Computed values

crystal, symmetry, case, experimental value, functional, V/N [Å^3/atom]
monoclinic Co2PtSnO4, No. 12, ε_biax = +1.6% in the (001) plane, -, PET-OMAD-S (machine-learned potential), 11.0
LiNbNCl, P-6m2, +1.6% biaxial strain in the (0001) plane, -, PBE+D3(BJ), 13.0
tetragonal AlAg, No. 123, -, AlAg (R-3m): volume 17.18 Å³/atom (diffraction), DFT (PBEsol), 16.1
orthorhombic PtZrSi2, No. 31, ε_biax = -3% in the (001) plane, -, DFT-LDA, 14.8
tetragonal TiMgS3, No. 99, -, -, vdW-DF-C09, 23.2
tetragonal Sn2CdCa, No. 123, -, -, PET-OMat-S (machine-learned potential), 26.3
Ag2LiCl2Br, P3m1, -1.5% biaxial strain in the (0001) plane, -, DFT (PBEsol), 19.9
orthorhombic WTiSi4, No. 22, -, -, DFT (PBE), 13.9
orthorhombic Rh3Li, No. 44, -, -, DFT (PBE), 13.6
La2YAl3O9, Cmmm, +2.4% biaxial strain in the (001) plane, -, SevenNet-0 (machine-learned potential), 11.1
tetragonal TaSbO5, No. 107, -, -, DFT-LDA, 18.3
monoclinic HfLi2O3, No. 12, ε_biax = +3% in the (001) plane, -, DFT (PBEsol), 11.1